α-AlF3 [R-3c], +3% biaxial strain in the (0001) plane by GGA-PBEsol => volume 11.8 A^3/atom; vs measured: unstrained AlF3 (R-3c): volume = 10.90 Å³/atom (diffraction)
V6Ni7Si16 [Fm-3m] by GGA-PBE => enthalpy of formation -0.22 eV/atom
TiSn3S3Se5 [#156], (0001) plane strained biaxially by +0.5% by r²SCAN => directionally averaged hole effective mass (harmonic mean) 0.853 m₀
Sc6CdB2Sb [#123], +3.6% axial strain along [001] at fixed cross-section by GGA-PBEsol => average nearest-neighbor distance ⟨dNN⟩ 2.512 Å, shortest Cd–neighbor distance in the first coordination shell 3.252 Å, maximum first-shell Cd–neighbour separation r_max 3.322 Å
hexagonal Mg2Ni by vdW-DF-C09 => computed band-gap energy 0.00 eV
rock-salt TiC [Fm-3m] by GGA-PBEsol => density of electronic states g(E) within roughly 0.2 eV on either side of the Fermi level 0.150 states/eV per atom, mean magnitude of the group velocity on the Fermi surface 5.640 10⁵ m/s
Li2TaNbO6 [#148], uniaxial [0001] strain of -3.6% by GGA-PBEsol (remark: without LO-TO splitting) => highest-frequency Γ mode without LO–TO splitting 906 cm⁻¹
DyAlO3 [#167] by PET-OMat-S (machine-learned potential) => volume 10.3 A^3/atom
GeSi4C7 [P-6], +2.25% shear strain between [11-20] and [1-100] by PBE+D3(BJ) => computed band-gap energy 0.28 eV
La3FeAl2O9 [#123], (110) plane strained biaxially by -1% by GGA-PBEsol => density of electronic states g(E) within roughly 0.4 eV on either side of the Fermi level 0.186 states/eV per atom, spin polarization P close to the Fermi level -62.24 %, E_strained − E_unstrained 3.200 meV/atom, avg. in-plane stress (+ = tension) -4.407 GPa
LiBiO3 [#167], under 7.5 GPa by revTPSS => computed Eg (direct) 0.973 eV; vs measured: LiBiO3 (Pccn) at ambient pressure: band gap = 1.63 eV
SnSSe, two-dimensional structure by revPBE (remark: doubtful) => electron affinity (EA) 5.38 eV